DFT results

PET-MAD-S 1.6 (machine-learned potential) gives Ca$_3$Sn$_2$GeF$_{18}$ (R32, rhombohedral) a volume of 15 Å^3/atom.
r2SCAN+rVV10 predicts that cubic SrVO$_3$ has a volume of 11 Å^3/atom. As measured, SrVO3 (Pm-3m) has a volume of 11.33 Å³/atom (diffraction).
DFT (PBEsol) predicts that NbNi2 (P63/mmc) has a volume of 12 Å^3/atom.
WC gives HgInGa4Se8 (P-42m) (+1% biaxial strain in the (001) plane) a calculated energy gap of 0.0 eV.